Computed values

K2Ag2Ca3Br10 (space group C2/m); r2SCAN+rVV10; volume: 30.4 Å3/atom
La2LuScO6 (space group C2/m); r2SCAN; volume: 14.0 Å3/atom
Cs7Li2Si2O8 (space group P-1); PBE; volume: 35.0 Å3/atom
Cs2Lu4Rh11 (space group P-3m1); PBE; volume: 26.8 Å3/atom
NaBiTeO6 (space group P312); r2SCAN+rVV10; volume: 13.8 Å3/atom
Ac3Sn (space group Pm-3m); PBE; volume: 37.7 Å3/atom
Ca2PtAu (space group Fm-3m); r2SCAN; volume: 22.1 Å3/atom
KTeF5 (space group P4/nmm); r2SCAN; volume: 16.4 Å3/atom [measured: KTeF5 (Pbcm): volume = 17.48 Å³/atom (diffraction)]
MgAl2Se4 (space group R-3m); r2SCAN+rVV10; volume: 23.9 Å3/atom
Pd3ThSe4 (space group Pm-3n); r2SCAN+rVV10; volume: 21.5 Å3/atom
TlNO2 (space group Amm2); r2SCAN+rVV10; volume: 16.1 Å3/atom
K4NaAlO4 (space group Pban); r2SCAN; volume: 17.3 Å3/atom
Pr2Ir6B4H (space group Amm2), no spin; r2SCAN; volume: 13.0 Å3/atom
VNi2Pd4Pt3 (space group P2/m); r2SCAN; volume: 14.1 Å3/atom
LaIrAl (space group Pnma); PBE; volume: 21.2 Å3/atom
rhombohedral Ba2BiTaO6; r2SCAN; volume: 15.8 Å3/atom
Sr3ScRhO6 (space group R-3c); r2SCAN; volume: 13.6 Å3/atom
RhPd2AuBe2 (space group P4/mmm); PBEsol; volume: 12.4 Å3/atom
TlCuSc2Se4 (space group R3m); r2SCAN; volume: 23.8 Å3/atom
Ni32Ge8Si8C (space group Pm), nonmagnetic calculation; r2SCAN; volume: 11.4 Å3/atom
EuAgP (space group P6_3/mmc); r2SCAN; volume: 22.1 Å3/atom [measured: volume = 22.46 Å³/atom (diffraction)]
Cu3ZnScS4 (space group P1), nonmagnetic calculation; r2SCAN; volume: 17.5 Å3/atom
LaCu2Ge2 (space group I4/mmm); r2SCAN+rVV10; volume: 17.9 Å3/atom
RbGeI3 (space group P2_12_12_1); r2SCAN+rVV10; volume: 38.2 Å3/atom [measured: RbGeI3 (Pm-3m): volume = 43.07 Å³/atom (diffraction)]
B2 IrAl (space group Pm-3m); r2SCAN+rVV10; volume: 13.3 Å3/atom
HfGeAs (space group P4/nmm); r2SCAN; volume: 18.4 Å3/atom
Rb2Li3InS4 (space group P4222); PBEsol; volume: 22.8 Å3/atom
Pb2CdI6 (space group P-31m); r2SCAN+rVV10; volume: 40.6 Å3/atom
EuCu2Te2 (space group P-3m1); r2SCAN+rVV10; volume: 24.3 Å3/atom
TlCd8Rh15O32 (space group R-3m); r2SCAN; volume: 12.3 Å3/atom
TbTh2Al6 (space group P6/mmm); r2SCAN; volume: 22.4 Å3/atom
Sc3PbO (space group Pm-3m); r2SCAN; volume: 17.8 Å3/atom